{"compound": "TiNi4", "space_group": "R-3m", "method": "PBEsol+SOC", "remark": "doubtful", "total magnetic moment per atom [μB/atom]": 0.27}
{"compound": "AgSbTe2", "space_group": "Cmmm, no. 65", "method": "SevenNet-l3i5 (machine-learned potential)", "B_0 [GPa]": 42, "lab value": "AgSbTe2 (rocksalt (B1), disordered Ag/Sb, Fm-3m): bulk modulus = 45 GPa (powder, 300 K, high-pressure X-ray diffraction)"}
{"compound": "Mg2Cd3Se3Te2", "space_group": "R3m, no. 160", "system": "-4.5% biaxial strain in the (10-10) plane", "method": "r2SCAN meta-GGA", "lattice parameter along the a axis [Å]": 4.532, "lattice parameter c [Å]": 51.52, "D_calc [g cm⁻³]": 5.021, "mean NN distance [Å]": 2.617, "minimum first-shell distance around Mg [Å]": 2.517, "longest Mg–X distance (X = first-shell neighbor) [Å]": 2.723}
{"compound": "Ti2TaNbCo12", "space_group": "P4/mmm", "method": "SevenNet-0 (machine-learned potential)", "frequency of the lowest Γ-point optical mode (negative values denote imaginary frequencies) [cm^-1]": 95.77}